Calculated properties

[PBEsol] TlBiSe2 [#166] (remark: without LO-TO splitting): maximum zone-center phonon frequency (no LO-TO splitting) = 144 1/cm
[PBE+U] Mg2CdZnO4 [#156], at a pressure of 1.5 GPa (remark: without LO-TO splitting): maximum zone-center phonon frequency (no LO-TO splitting) = 613 1/cm
[Tersoff (force field)] Si5Ge3 [P-43m], -0.75% uniaxial strain along [110] (remark: without LO-TO splitting): maximum zone-center phonon frequency (no LO-TO splitting) = 502 1/cm
[MACE-MPA-0+D3(BJ) (machine-learned potential)] Y5GaN6 [#187] (remark: without LO-TO splitting): maximum zone-center phonon frequency (no LO-TO splitting) = 625 1/cm
[PBEsol] ordered In0.75Al0.25P [#160], under biaxial strain of +2% in the (0001) plane, other dimensions fixed (remark: without LO-TO splitting): maximum zone-center phonon frequency (no LO-TO splitting) = 416 1/cm
[revPBE] AgInPCl [#156] (remark: without LO-TO splitting): maximum zone-center phonon frequency (no LO-TO splitting) = 313 1/cm
[PBEsol] dhcp La (remark: without LO-TO splitting): maximum zone-center phonon frequency (no LO-TO splitting) = 79 1/cm
[PBEsol] ScCuOTe [#25], biaxially strained by +1% in the (001) plane (remark: without LO-TO splitting): maximum zone-center phonon frequency (no LO-TO splitting) = 390 1/cm
[PET-OMAD-S (machine-learned potential)] Be [#194], at a pressure of 4 GPa (remark: without LO-TO splitting): maximum zone-center phonon frequency (no LO-TO splitting) = 735 1/cm
[MACE-MPA-0 (machine-learned potential)] Pb2ZrSnO6 [#99] (remark: without LO-TO splitting): maximum zone-center phonon frequency (no LO-TO splitting) = 695 1/cm
[PET-OMAD-S (machine-learned potential)] omega-phase Ti, under biaxial strain of +3% in the (10-10) plane, other dimensions fixed (remark: without LO-TO splitting): maximum zone-center phonon frequency (no LO-TO splitting) = 192 1/cm
[PBE] PtS2 [#227], lattice fixed to that of SnS2 (remark: without LO-TO splitting): maximum zone-center phonon frequency (no LO-TO splitting) = 329 1/cm [experimental value: PtS2 (P-3m1): highest zone-centre phonon = 343 cm⁻¹ (film, Raman)]
[PBEsol] In2AlP3 [#119] (remark: without LO-TO splitting): maximum zone-center phonon frequency (no LO-TO splitting) = 406 1/cm
[PBE+D3(BJ)] As2Se3 [R-3m] (remark: without LO-TO splitting): maximum zone-center phonon frequency (no LO-TO splitting) = 251 1/cm
[r2SCAN] SrCu2O3 [#65] (remark: without LO-TO splitting): maximum zone-center phonon frequency (no LO-TO splitting) = 600 1/cm
[SevenNet-0 (machine-learned potential)] TaSbS5 [Amm2] (remark: doubtful: it relaxed to a cell whose proportions differ from the given one's by over 8%; without LO-TO splitting): maximum zone-center phonon frequency (no LO-TO splitting) = 332 1/cm